First-principles data

When Ce2Zn3Ge6 in Cmcm is calculated with r²SCAN, the calculated E_g is 0.00 eV.
We ran HSE on the thallium lanthanum titanium oxide TlLaTiO4 in P4/nmm and found that its calculated E_g is 3.56 eV.
We ran HSE on C9H10HoNO9 in P-1 (remark: 4f levels left out) and found that its calculated E_g is 3.73 eV.
We ran HSE on C21H14N4 in P-1 and found that its calculated E_g is 4.28 eV.
When intermetallic Ag2ZnSn in P4/mmm is calculated with r²SCAN, the calculated E_g is 0.00 eV.
We ran r2SCAN+U+rVV10 on the potassium thallium iron iodide KTlFe2I8 in C2/m and found that its calculated E_g is 1.43 eV.
We ran HSE on CuC4N10H10Br2 in P-1 and found that its calculated E_g is 3.01 eV.
When Li3RhNp2Se6 in C2/m is calculated with HSE, the calculated E_g is 0.99 eV.
In experiments on CrO(OH) (phase not stated), the optical gap is 3.0 eV (n-type inner layer of passive film on Cr, pH 8.5 buffer, photocurrent spectroscopy). We ran HSE on CrO(OH) in Pmn2_1 and found that its calculated E_g is 4.35 eV.
We ran r²SCAN on intermetallic EuPtCd in Pnma and found that its calculated E_g is 0.00 eV.
We ran r²SCAN on intermetallic Sc3Hf4Zr in Pmm2 and found that its calculated E_g is 0.00 eV.
We ran HSE on the bismuth iron aluminum oxide Bi2Fe2Al2O9 in Pbam and found that its calculated E_g is 3.72 eV.
When Ba3P2S8 in P2_1/c is calculated with HSE, the calculated E_g is 3.22 eV.
We ran r²SCAN on Li3Co2H9 in P63/mmc and found that its calculated E_g is 1.43 eV.
We ran HSE on Ce4CuOS6 in P6_3mc and found that its calculated E_g is 0.28 eV.
When the magnesium copper aluminum silicide Mg8Cu2Al4Si7 in Pm is calculated with r²SCAN, the calculated E_g is 0.00 eV.
We ran HSE on CsLuCdTe3 in Cmcm and found that its calculated E_g is 2.19 eV.
We ran HSE on Ce6O5N in C2/m and found that its calculated E_g is 0.00 eV.
When C22H18CoN2O10 in P-1 is calculated with HSE, the calculated E_g is 3.05 eV.
When RbCuAsCl6 in C2 is calculated with r2SCAN+rVV10, the calculated E_g is 0.93 eV.
When the lanthanum nickel gallium silicide La2Ni3GaSi4 in P-4m2 is calculated with r²SCAN, the calculated E_g is 0.00 eV.
As measured, Ba2In2O5 (Ima2) has an optical gap of 2.94 eV (at an unstated temperature, by diffuse reflectance spectroscopy, on a polycrystal). When the barium indium oxide Ba2In2O5 in I-42m is calculated with HSE, the calculated E_g is 3.01 eV.
We ran HSE on the zirconium tantalum sulfide ZrTa4S8 in P6_3/mmc and found that its calculated E_g is 0.00 eV.
We ran HSE on the rubidium sodium bismuth chloride Rb2NaBiCl6 in P2_1/c and found that its calculated E_g is 4.83 eV.
When ordered BaTe0.2Se0.8 in Immm is calculated with HSE, the calculated E_g is 2.56 eV.
We ran HSE on C16H16Cl2N2O3 in P-1 and found that its calculated E_g is 3.57 eV.
We ran r²SCAN on the holmium ruthenium phosphide Ho5Ru19P12 in P-62m (remark: 4f levels left out) and found that its calculated E_g is 0.00 eV.
When the rubidium protactinium nitride RbPaN2 in R-3m is calculated with HSE, the calculated E_g is 3.09 eV.
When SrRhGeN in P4/nmm is calculated with HSE, the calculated E_g is 0.00 eV.
We ran HSE on SOF2 in P2_1/c and found that its calculated E_g is 6.91 eV.
When the thallium vanadium oxide Tl3VO4 in Imm2 is calculated with HSE, the calculated E_g is 3.37 eV.
We ran r²SCAN on the yttrium silver arsenide YAgAs2 in I4/mmm and found that its calculated E_g is 0.00 eV.